rock-salt InP | GFN1-xTB (tight binding) | volume 20.1 Å³/atom [lab value: InP (F-43m): volume 25.03 Å³/atom (diffraction)]
B2 CoGa (Pm-3m) | HSE06 | volume 11.4 Å³/atom [lab value: volume 11.98 Å³/atom (diffraction)]